{"formula": "yttrium gallium aluminum oxide (YGaAl2O6)", "sg": "R32, no. 155", "xc": "DFT-PBE", "volume per atom [Å^3/atom]": 10}
{"formula": "lanthanum scandium oxide (LaScO3)", "sg": "C2/m, no. 12", "measured": "LaScO3 (Pnma): volume = 13.31 Å³/atom (diffraction)", "xc": "DFT-r2SCAN", "volume per atom [Å^3/atom]": 15}
{"formula": "AlGa2In2As3P2", "sg": "Cm, no. 8", "xc": "DFT-PBEsol", "volume per atom [Å^3/atom]": 24}
{"formula": "Sn2SeTe", "sg": "R-3m, no. 166", "xc": "DFT-PBE", "volume per atom [Å^3/atom]": 30}
{"formula": "SnNbS3Se", "sg": "Cm, no. 8", "xc": "rVV10", "volume per atom [Å^3/atom]": 24}
{"formula": "calcium phosphide (CaP3)", "sg": "C2/m, no. 12", "xc": "DFT-PBEsol", "volume per atom [Å^3/atom]": 19}
{"formula": "Ta-W-Mo compound Ta2WMo2", "sg": "C2/m, no. 12", "xc": "EAM (force field)", "volume per atom [Å^3/atom]": 17}
{"formula": "Sn2S3Se", "sg": "C2/m, no. 12", "xc": "PET-MAD-S 1.6+D3(BJ) (machine-learned potential)", "volume per atom [Å^3/atom]": 24}
{"formula": "delta-Ni3Sb", "measured": "volume = 13.02 Å³/atom (diffraction)", "xc": "MACE-MPA-0 (machine-learned potential)", "volume per atom [Å^3/atom]": 13}
{"formula": "Ga3In3Se5Te", "sg": "Cm, no. 8", "xc": "r2SCAN+D3(BJ)", "volume per atom [Å^3/atom]": 28}
{"formula": "cobalt gold silicide (CoAuSi2)", "sg": "Pmn21, no. 31", "xc": "PET-OMat-S (machine-learned potential)", "volume per atom [Å^3/atom]": 14}
{"formula": "yttrium thallium zinc arsenide (Y3TlZnAs4)", "sg": "P-43m, no. 215", "xc": "DFT-PBE", "volume per atom [Å^3/atom]": 33}
{"formula": "hafnium zirconium titanium oxide (HfZrTi6O16)", "sg": "P1, no. 1", "xc": "DFT-PBE", "remark": "doubtful: the cells may differ in a second way, such as a distortion that only some of them made, so their differences needn't come from the stated change", "volume per atom [Å^3/atom]": 12}
{"formula": "Pt2GeSi", "sg": "Pmc21, no. 26", "xc": "DFT-PBE", "volume per atom [Å^3/atom]": 16}
{"formula": "zinc indium gallium telluride (Zn2In3GaTe8)", "sg": "C2, no. 5", "xc": "DFT-PBEsol", "volume per atom [Å^3/atom]": 32}
{"formula": "Hg4SeTe3", "sg": "Fmm2, no. 42", "xc": "PBE+D3(BJ)", "volume per atom [Å^3/atom]": 33}
{"formula": "rhodium telluride (RhTe2)", "sg": "Pnnm, no. 58", "measured": "RhTe2 (Pa-3): volume = 22.27 Å³/atom (diffraction)", "xc": "PET-OMAD-S (machine-learned potential)", "volume per atom [Å^3/atom]": 24}
{"formula": "cadmium iron oxide (Cd3FeO4)", "sg": "Fmmm, no. 69", "xc": "DFT-PBE", "remark": "not the ground state", "volume per atom [Å^3/atom]": 15}
{"formula": "TiZrGe2Si2", "sg": "C2, no. 5", "xc": "DFT-r2SCAN", "volume per atom [Å^3/atom]": 16}
{"formula": "CdO", "sg": "Fm-3m", "measured": "volume = 12.94 Å³/atom (diffraction)", "xc": "DFT-PBEsol", "volume per atom [Å^3/atom]": 13}
{"formula": "AuCuSn2", "sg": "Pnnm", "xc": "MACE-MPA-0 (machine-learned potential)", "volume per atom [Å^3/atom]": 22}
{"formula": "Ga5P2As3", "sg": "Imm2, no. 44", "xc": "MACE-MPA-0 (machine-learned potential)", "volume per atom [Å^3/atom]": 22}
{"formula": "Zr2AsP3S12", "sg": "Pm", "xc": "DFT-PBE", "volume per atom [Å^3/atom]": 26}
{"formula": "alpha-KHF2", "sg": "I4/mcm, no. 140", "measured": "volume = 13.68 Å³/atom (diffraction)", "xc": "PET-OMAD-S (machine-learned potential)", "volume per atom [Å^3/atom]": 13}
{"formula": "Ge5SiAsP5", "sg": "Cm, no. 8", "xc": "PBE+D3(BJ)", "volume per atom [Å^3/atom]": 20}
{"formula": "Ti-Co-Cu compound Ti2CoCu", "sg": "P21/m, no. 11", "xc": "EAM (force field)", "volume per atom [Å^3/atom]": 15}
{"formula": "Zn2SeS", "sg": "P-4m2, no. 115", "xc": "rSCAN", "volume per atom [Å^3/atom]": 21}
{"formula": "Ga4PN3", "sg": "Cm, no. 8", "xc": "DFT-PBEsol", "remark": "doubtful: it relaxed to a cell whose proportions differ from the given one's by over 8%", "volume per atom [Å^3/atom]": 14}
{"formula": "NaGe2N3", "sg": "Cmc21", "xc": "DFT-PBE", "volume per atom [Å^3/atom]": 13}
{"formula": "ZnCd3Se4", "sg": "P-43m", "xc": "Stillinger-Weber (force field)", "volume per atom [Å^3/atom]": 26}
{"formula": "lanthanum ruthenium silicide (LaRuSi3)", "sg": "I4mm, no. 107", "xc": "DFT-PBE", "volume per atom [Å^3/atom]": 18}
{"formula": "TiBaSO2", "sg": "P4/mmm, no. 123", "xc": "MACE-MPA-0 (machine-learned potential)", "volume per atom [Å^3/atom]": 16}